DFT results

Experimentally, unstrained ZrTiSe4 (P2/m) has a volume of 23.13 Å³/atom (diffraction). We ran LDA on ZrTiSe4 (P2/m) (-3% biaxial strain in the (001) plane) and found that its volume is 20.8 A^3/atom.